DFT results

DFT (PBEsol) predicts that PbGe3 (P-4m2) (remark: metallic, and in good metals electrons carry most of the heat; the lattice part leaves out scattering by electrons, so may be too high) has a lowest optical phonon frequency at Γ (imaginary shown as negative) of 40.54 1/cm, an isotropic average of the lattice thermal conductivity tensor at 300 K of 10.97 W/(m K), a lattice thermal conductivity κ⊥ (normal to c) at 300 K of 11.61 W/(m K), a lattice thermal conductivity in the c direction at 300 K of 9.684 W/(m K) and an orientation-averaged phonon thermal conductivity at 300 K for isotopically pure material of 11.26 W/(m K). SevenNet-0 (machine-learned potential) predicts that Lu2Ga2SiGe3O14 (C2/m) has a Hill-averaged shear modulus GH of 72.55 GPa, a Young's modulus (Voigt–Reuss–Hill average) of 195.5 GPa, a highest Γ-point phonon frequency of the simulation cell of 834.4 1/cm, a νH of 0.347, a speed of sound (longitudinal, polycrystalline) of 6.620 km s⁻¹ and a transverse sound velocity vt of the polycrystalline aggregate of 3.203 km s⁻¹. PET-OMat-S (machine-learned potential) gives YWN₃ (Pm) ((001) in-plane biaxial strain of -1.2%) a strain energy Es of 3.123 meV per atom and an average in-plane normal stress (+ tensile, − compressive) of -2.677 GPa. HSE06 hybrid DFT gives Zn₆S₅Te (Cm) (uniaxial [010] strain of -1%) a computed minimum direct band gap of 1.730 eV, a strain energy Es of 0.598 meV per atom and a uniaxial stress (+ tensile, − compressive) of -0.903 GPa. DFT-LDA predicts that HgGa₂Se₄ (P4̄2m) has a ΔHf of -0.48 eV/atom. DFT (PBEsol) gives Rb₄AlGa₃Si₂Ge₂ (Imm2) a cell volume per atom of 29.2 Å3/atom. r2SCAN meta-GGA gives KSbS₂ (C2/c) (uniaxial [010] strain of -0.75%) (remark: without LO-TO splitting) a highest-frequency Γ mode without LO–TO splitting of 334 1/cm. MACE-MPA-0 (machine-learned potential) gives Ti2PdNiZn2In2 (P-4m2) (remark: without LO-TO splitting) a highest-frequency Γ mode without LO–TO splitting of 236 1/cm. HSE06+D3 gives Cd₂Al₂Se₅ (P3̄m1) (cell parameters taken from Mg₂Al₂Se₅) a computed minimum direct band gap of 1.527 eV. HSEsol gives Ni₂AgSn (P6₃/mmc) (cell parameters taken from Ni₂InSn) an electronic DOS in a window of about ±0.2 eV centered on the Fermi energy of 0.457 states/eV per atom. PET-OMAD-S (machine-learned potential) gives YAgSi (P6₃mc) a cell volume per atom of 19.7 Å3/atom. vdW-DF3-opt1 gives TaTe4 (P4/mcc) (+1.6% uniaxial strain along [001]) a strain energy Es of 1.815 meV per atom and a uniaxial stress (+ tensile, − compressive) of 1.543 GPa. SCAN+rVV10 predicts that ScSbS₂F₂ (Pmn2₁) has a computed minimum direct band gap of 2.950 eV. DFT (PBEsol) predicts that CuBiW₂O₈ (P1) ((001) in-plane biaxial strain of -1%) has a cell parameter a of 4.959 Å, a unit-cell parameter b of 5.962 Å, a lattice constant c of 6.216 Å, a crystal density of 8.081 g/cc, a mean nearest-neighbour distance of 1.864 Å and a shortest bond length from Cu to its first coordination sphere of 1.810 Å. In experiments on CuBiW2O8 (P1), a = 6.074, b = 6.083, c = 5.006 Å (crystal structure determination, on the paper's own axes). HSE06 hybrid DFT predicts that AgMn2InTe4 (I-42m) (-1.5% biaxial strain in the (001) plane) has a cell parameter a of 6.371 Å, a lattice constant c of 12.97 Å, a crystal density of 5.315 g/cc, a mean nearest-neighbour distance of 2.764 Å, a shortest bond length from In to its first coordination sphere of 2.799 Å and a longest In bond length in the first coordination shell of 2.799 Å. r2SCAN meta-GGA predicts that TiTaWPt (P4mm) has a crystal density of 15.55 g/cc, a mean nearest-neighbour distance of 2.746 Å, a cell parameter a of 3.235 Å, a lattice constant c of 6.203 Å and a ⟨d⟩ from the Pt site to its 8 NNs of 2.786 Å.